compound & space group & measured & functional & remark & result \\
\hline
pyrite-type MgSe2 & Pa-3 & - & r²SCAN+rVV10, without spin-orbit coupling, at 300 K & - & DOS effective mass of electrons m_de 3.08 m_0; valence-band DOS effective mass 3.85 m_0 \\
Nd2SiS5 & P21/c & - & a calculation of effective masses (r²SCAN on HSE06's structure, without spin-orbit coupling) & - & energy of the lowest opposite-spin conduction state above the conduction band minimum 0.00 eV; energy of the next band above the CBM at the same k-point, relative to the CBM 0.06 eV; minimum energy spacing between the highest and second-highest valence bands near the band edge 0.00 eV; hole effective mass in the lightest direction 1.00 m_0; m_h* along the heaviest direction 4.72 m_0; energy separation between the VBM and the opposite-spin valence band edge 0.00 eV \\
FeCoGe4 & Cmmm & - & r²SCAN & - & modulus of elasticity in shear 61 GPa; Young's modulus E 157 GPa \\
CaFe3O5(132) & Cmcm & - & r²SCAN & - & work function 3.60 eV \\
Zn2TaN3(010) & Cmc21 & - & r²SCAN+rVV10 & - & surface energy γ 0.85 J m-2 \\
NiAs-type manganese monoantimonide(11-20) & - & - & RPBE & - & N adsorption energy (RPBE) 0.31 eV \\
La2Rh2Cd(001) & P4/mbm & - & LDA & - & surface energy γ 1.06 J m-2 \\
LuBi15O24 & P1 & - & r²SCANh & - & atomic volume 17.4 Å3/atom \\
Zn2PN3(100) & Cmc21 & - & r²SCAN+rVV10 & - & surface energy γ 1.63 J m-2 \\
Dy2Pd2Ge3(112) & Cmcm & - & r²SCAN & - & r2SCAN-calculated energy of nondissociative adsorption of H2 -0.22 eV \\
FeSn2(CN)6 & P-3 & - & r²SCAN+rVV10, without spin-orbit coupling, averaged at 300 K, over all directions & - & mean hole effective mass m_h* 2.80 m_0 \\
Y2GeSe4 & Fd-3m & - & HSE06 & - & computed minimum direct energy gap 1.62 eV; computed energy gap including spin-orbit interaction 1.57 eV \\
Ba4CeO6 & R-3c & - & HSE06 & - & computed minimum direct energy gap 4.18 eV; computed energy gap including spin-orbit interaction 4.10 eV \\
manganese ditelluride & Pnnm & - & r²SCAN & - & net magnetic moment μ 0.00 μ_B/atom \\
Ti2Sn & P-62m & - & r²SCAN & the magnetic order is undecided & net magnetic moment μ 0.00 μ_B/atom \\
Zr2Fe3Al(10-11) & P63/mmc & - & r²SCAN+rVV10 & - & surface energy γ 2.56 J m-2 \\
silver antimony ditelluride(111) & P4/mmm & - & RPBE & - & surface energy γ 0.01 J m-2 \\
Zr5Fe4As4 & R3m & - & r²SCAN & - & K_0 112 GPa \\
RaTaO2N & P4/mmm & - & r²SCAN+rVV10 & - & atomic volume 14.1 Å3/atom \\
GaTi6N4 & Cmcm & - & r²SCAN & - & atomic volume 11.3 Å3/atom \\
Rh3TlSnS2(01-15) & R-3m & - & r²SCAN+rVV10 & - & surface energy γ 1.13 J m-2 \\
TiTc & Pm-3m & volume = 15.04 Å³/atom (diffraction) & r²SCAN & - & atomic volume 14.8 Å3/atom \\
Mg2TeS(101) & I-42d & - & r²SCAN & - & surface energy γ 0.61 J m-2 \\
SrPdIn6 & P4/mmm & - & r²SCAN & - & atomic volume 26.0 Å3/atom \\